Calculated properties

Calculations on CaBaF4 (No. 166) (under biaxial strain of +2% in the (0001) plane) with DFT (PBE) yield an a of 4.295 Å, a c-axis lattice parameter of 39.97 Å, a mass per unit volume of 3.953 g/cm³, a ⟨d_NN⟩ of 2.457 Å, a shortest F nearest-neighbour distance of 2.263 Å and a distance from fluorine to the furthest atom in its first coordination sphere of 3.170 Å.
Calculations on CoB2GeO6 (No. 148) with r2SCAN meta-GGA yield a largest local magnetic moment (spin contribution) of 2.730 Bohr magnetons.
Calculations on MgSeO (No. 146) with DFT (PBE) yield a hole eff. mass (directional harmonic avg.) of 1.113 m0.
Calculations on a 2D slab of MgSiS3 with rev-vdW-DF2 yield a ⟨d_NN⟩ of 2.373 Å, a thickness d from the bottommost to the topmost atom of 6.028 Å, an a of 3.449 Å and an average distance from the Mg site to its 3 nearest neighbors of 2.370 Å.
With DFT (PBEsol), we obtain for Fe5Ni2 (C2/m) a total magnetic moment per atom of 1.86 μB per atom.
Calculations on RuNi2CoSi4 (No. 6) (under 6 GPa) with DFT-LDA yield a density of states within about 0.2 eV of the Fermi energy of 0.474 states/eV per atom and a largest local magnetic moment (spin contribution) of 0.000 Bohr magnetons.
Calculations on Bi6TlIn5 (No. 115) with DFT-LDA (remark: doubtful) yield a density of states within about 0.4 eV of the Fermi energy of 0.269 states/eV per atom.
With DFT (PBE), we obtain for GeSb2Se4 (No. 119) (under 0.5 GPa) a V/N of 26.8 Å³ per atom.
With HSE06@PBE, we obtain for Zn2SnGeO6 (R3) a computed E_gap of 3.25 eV.
Calculations on hexagonal Laves phase Fe2Sc (under biaxial strain of -3% in the (10-10) plane) with DFT (PBEsol) yield a c-axis lattice parameter of 7.684 Å, a mass per unit volume of 6.775 g/cm³, a ⟨d_NN⟩ of 2.477 Å, a shortest Fe nearest-neighbour distance of 2.301 Å, a distance from iron to the furthest atom in its first coordination sphere of 2.467 Å and a strain along the (10-10) plane normal of 2.268 %. When unstrained Fe2Sc (C14 MgZn2 type, P63/mmc) is measured, a = 4.953, c = 8.093 Å (polycrystal, X-ray diffraction).
Calculations on β-Ge3N4 (under uniaxial strain of +1.5% in the [1-100] direction) with PET-OMAD-S (machine-learned potential) yield a strain energy E_s of 1.771 meV atom⁻¹ and a uniaxial stress (tension positive) of 3.131 GPa.
With DFT (PBE), we obtain for Al6Fe6Er (No. 71) an a of 4.980 Å, a b-axis lattice constant of 8.483 Å and a c-axis lattice parameter of 8.615 Å.
Calculations on NaHSeO4 (No. 14) with DFT (PBE) yield a heat of formation of -1.07 eV per atom. In experiments on NaHSeO4 (phase not stated), the formation enthalpy is -821.4 kJ/mol (298 K).
With r2SCAN+rVV10, we obtain for GeZrN2 (No. 166) a K_0 of 168 GPa.
Calculations on In2PCl (No. 187) with rev-vdW-DF2 (remark: doubtful) yield a m_e* of 0.63 m0.
Calculations on a 2D slab of PtO2 with DFT-LDA yield a VBM depth below vacuum of 7.05 eV.
With DFT (PBE), we obtain for Ta3VO10 (Pm) (+2% biaxial strain in the (001) plane) (remark: doubtful) a hole eff. mass (directional harmonic avg.) of 2.969 m0.
With GFN1-xTB (tight binding), we obtain for GeSi4C5 (No. 82) (under uniaxial strain of -3% in the [110] direction) a hole eff. mass (directional harmonic avg.) of 0.740 m0, a strain energy E_s of 9.600 meV atom⁻¹ and a uniaxial stress (tension positive) of -8.854 GPa.
With PET-OMAD-S (machine-learned potential), we obtain for LaTlAsCl (No. 160) (remark: without LO-TO splitting) a highest-frequency Γ mode without LO–TO splitting of 172 cm^-1.
With DFT (PBEsol), we obtain for TaScO4 (No. 4) a m_e* of 1.97 m0.
With DFT (PBEsol), we obtain for AlIn5Cu3 (No. 156) (fixed Pt3In5Al cell) a ⟨d_NN⟩ of 2.688 Å and an average distance from the Cu site to its 8 nearest neighbors of 2.726 Å.
With DFT (PBE), we obtain for C54 NbSi2 (Fddd) a mass per unit volume of 5.569 g/cm³, a ⟨d_NN⟩ of 2.558 Å, an a of 4.815 Å, a b-axis lattice constant of 8.501 Å, a c-axis lattice parameter of 8.688 Å and an average distance from the Nb site to its 14 nearest neighbors of 2.885 Å. When NbSi2 (hexagonal, P6222) is measured, the density is 5.7 g/cm³ (298 K).
Calculations on AuGaSeTe (P4/mmm) with optB88-vdW (remark: doubtful: it includes the strain energy of another functional's geometry) yield a heat of formation of -0.04 eV per atom.
Calculations on TiZrBa2O6 (No. 25) (under biaxial strain of -1% in the (001) plane) with DFT (PBEsol) yield an a of 4.061 Å, a b-axis lattice constant of 8.029 Å, a c-axis lattice parameter of 4.195 Å, a mass per unit volume of 6.188 g/cm³, a ⟨d_NN⟩ of 2.129 Å and a shortest Ti nearest-neighbour distance of 1.821 Å.
With PBEsol+SOC, we obtain for BaMnS3 (P63/mmc) (spins ferromagnetic) a total magnetic moment per atom of 0.59 μB per atom.
With DFT (PBEsol), we obtain for TiNbBa2O6 (No. 123) (under biaxial strain of -2% in the (110) plane) a strain along the (110) plane normal of 1.401 %.
Calculations on HfN (No. 194) (under biaxial strain of -3% in the (0001) plane) with r2SCAN meta-GGA yield a V/N of 11.0 Å³ per atom. In experiments on unstrained HfN (Fm-3m), the volume is 11.53 Å³/atom (diffraction).
With SevenNet-0+D3(BJ) (machine-learned potential), we obtain for rutile GeO2 a V/N of 9.6 Å³ per atom. In experiments on GeO2 (P42/mnm), the volume is 9.23 Å³/atom (diffraction).
Calculations on Li2F (No. 164) with r2SCAN meta-GGA yield a V/N of 11.8 Å³ per atom.
With r2SCAN+SOC, we obtain for SiGe (Pmma) (remark: doubtful: it includes the strain energy of another functional's geometry) a heat of formation of 0.02 eV per atom.
Calculations on Al2InP3 (No. 156) with HSE06 hybrid DFT yield a computed lowest direct band-gap energy E_dir of 2.795 eV.
With DFT (PBE), we obtain for Ga2In3As5 (No. 119) (under biaxial strain of -0.5% in the (100) plane) a strain energy E_s of 0.492 meV atom⁻¹ and a mean in-plane stress (negative in compression) of -0.544 GPa.